Computed values

| Compound | Symmetry | Case | Method | Result | lab value |
|---|---|---|---|---|---|
| orthorhombic SiSe2 | Ibam | under +1% of biaxial strain in the (100) plane | rev-vdW-DF2 | lattice constant a 5.941 Å; lattice constant b 9.511 Å; lattice constant c 5.953 Å | SiSe2 (Ibam): a = 6.003 Å (quoted from Pearson's Handbook, on the paper's own axes) |
| Mg2Cd2S3Se | Cmmm | under -1% of biaxial strain in the (010) plane ({001} on the underlying tetragonal axes) | DFT-PBE | lattice constant a 7.623 Å; lattice constant b 10.99 Å; lattice constant c 3.810 Å | - |
| TaAgS3 | Cmcm, No. 63 | As atom occupying a S lattice site (4-fold site), 1 in 18 | DFT-PBEsol | lattice constant a 3.311 Å; lattice constant b 14.14 Å; lattice constant c 7.690 Å; mean distance from the doped site to its 4 nearest neighbours 2.534 Å; change in volume per atom 0.540 % | - |
| Bi2Sb4Se6Te3 | C2/m, No. 12 | - | PBE+D3(BJ) | lattice constant a 21.57 Å; lattice constant b 4.147 Å; lattice constant c 10.72 Å; density 6.820 g/cm³; mean distance to the nearest neighbour 2.876 Å; β of the conventional cell 116.6 ° | - |
| ordered W0.6Mo0.4 | I4/mmm, No. 139 | Cr atom occupying a Mo lattice site, 1 in 10 | DFT-PBEsol | lattice constant a 3.136 Å; lattice constant c 15.66 Å; mean distance from the doped site to its 8 nearest neighbours 2.687 Å; change in volume per atom -0.921 % | - |
| TaHf2C3 | Immm, No. 71 | - | DFT-r2SCAN | lattice constant a 3.231 Å; lattice constant b 4.566 Å; lattice constant c 9.707 Å | - |
| rutile TiO2 | P42/mnm, No. 136 | Ga atom occupying a Ti lattice site, 1 in 8 | DFT-PBEsol | lattice constant a 4.591 Å; lattice constant c 2.948 Å; mean distance from the doped site to its 6 nearest neighbours 1.983 Å; change in volume per atom 0.048 % | - |
| MoW2N3 | P3m1, No. 156 | - | DFT-PBE | lattice constant a 2.930 Å; lattice constant c 19.13 Å | - |